compound & symmetry & case & functional & lattice parameter along the a axis [Å] & c-axis lattice parameter [Å] & mass density [g cm⁻³] & average nearest-neighbor distance ⟨d$_{NN}$⟩ [Å] & shortest Li–neighbor distance in the first coordination shell [Å] & longest center-to-vertex distance in the Li coordination polyhedron [Å] & experimental value \\
\hline
lithium borocarbide (LiBC) & P6$_3$/mmc & external pressure of 12 GPa & DFT-PBEsol & 2.702 & 6.581 & 2.375 & 1.796 & 2.267 & 2.267 & LiBC (hexagonal layered, ordered B-C layers, P63/mmc) at ambient pressure: a = 2.75, c = 7.058 Å (x-ray diffraction) \\